DFT results

formula & symmetry & case & theory & remark & result & experiment \\
\hline
hexagonal GaTe & P63/mmc & - & G0W0@r²SCAN & - & electrons' onset of fast impact ionisation by G0W0 5.3 eV; computed band gap by G0W0, as the ionisation rates use it 1.16 eV; holes' onset of fast impact ionisation by G0W0 5.1 eV; lifetime of electrons 15 eV above the conduction bottom by G0W0 0.52 fs & GaTe (P63/mmc): smallest direct gap 1.45 eV (film, optical transmission) \\
PtSSe & R3m & (01-18) surface plane & r²SCAN+D4 & may be polar & surface energy 0.8 J/m2 & - \\